Computed values

With r2SCAN+rVV10, we obtain for CsCl-type CoGa a cell volume per atom of 11 Å³ per atom. Experiment gives CoGa (Pm-3m) a volume of 11.92 Å³/atom (diffraction).